DFT results

Crystal & Symmetry & Case & Method & Remark & Top optical phonon [cm-1] & observed \\
\hline
titanite-type CaGe2O5 & C2/c & - & r2SCAN+D3(BJ)-ATM & without LO-TO splitting & 883 & - \\
Zr3Cu3SiGe2 & P-62m & - & DFT (PBEsol) & without LO-TO splitting & 313 & - \\
Pd5Pb & C2/m & - & DFT (PBEsol) & without LO-TO splitting & 207 & - \\
geikielite (MgTiO3) & R-3 & -2.4% uniaxial strain along [1-100] & r2SCAN meta-GGA & without LO-TO splitting & 728 & unstrained MgTiO3 (R-3): highest zone-centre phonon 714 cm⁻¹ (powder, 293 K, Raman spectroscopy) \\
ZrSi2CGe2 & Imm2 & -1.5% biaxial strain in the (100) plane & DFT (PBEsol) & without LO-TO splitting & 816 & - \\
SrRuCdH6 & Cm & - & DFT (PBEsol) & doubtful: it relaxed to a cell whose proportions differ from the given one's by over 8%; without LO-TO splitting & 1854 & - \\
InGa3AsSb3 & R3m & - & r2SCAN meta-GGA & without LO-TO splitting & 248 & - \\
wurtzite MgSe & P6_3mc & +2.4% biaxial strain in the (10-10) plane & DFT (PBEsol) & without LO-TO splitting & 285 & - \\